Computed values

| Crystal | Symmetry | System | Theory | Result | experiment |
|---|---|---|---|---|---|
| Ru2Al3 | I4/mmm | Pt dopant on an Al site (next to 6 Al and 8 Ru), 6.67% Pt substitution | r2SCAN meta-GGA | lattice constant a 3.089 Å; lattice constant c 14.29 Å; mean distance from the doped site to its 14 nearest neighbours 2.802 Å; change in volume per atom 0.839 % | - |
| Hf3ZrC4 | Pm-3m | - | r2SCAN meta-GGA | lattice constant a 4.658 Å | - |
| In2SnO5 | Cmcm | Ga substituting for In, 1 in 8 | r2SCAN meta-GGA | lattice constant a 3.975 Å; lattice constant b 10.65 Å; lattice constant c 10.48 Å; mean distance from the doped site to its 6 nearest neighbours 2.123 Å; change in volume per atom -1.934 % | - |
| SrS | - | (001) film, about 15 Å thick | DFT (PBEsol) | lattice constant a 4.225 Å; mean distance to the nearest neighbour 2.962 Å; height between the outermost atoms 11.96 Å | - |
| Ba2Nb5O9 | P4/mmm | Sb dopant on a Nb site (5-fold site), 1-in-10 replacement | r2SCAN meta-GGA | lattice constant a 4.219 Å; lattice constant c 12.47 Å; mean distance from the doped site to its 5 nearest neighbours 2.294 Å; change in volume per atom 3.759 % | - |
| K2FeC4O4 | Fddd | - | HSE06 hybrid DFT | lattice constant a 5.576 Å; lattice constant b 11.55 Å; lattice constant c 23.52 Å | a = 5.543, b = 11.557, c = 23.072 Å (diffraction, on the paper's own axes) |
| Ba4PdCuZn2 | P-6m2 | Mg substituting for Zn (next to 3 Pd), 1 in 8 | r2SCAN meta-GGA | lattice constant a 4.540 Å; lattice constant c 17.18 Å; mean distance from the doped site to its 3 nearest neighbours 2.691 Å; change in volume per atom 0.765 % | - |
| α-quartz silicon dioxide | P3_221 | Sb dopant on a Si site, 16.7% Sb substitution | r2SCAN meta-GGA | lattice constant a 4.939 Å; lattice constant c 5.742 Å; mean distance from the doped site to its 4 nearest neighbours 1.974 Å; change in volume per atom 6.522 % | - |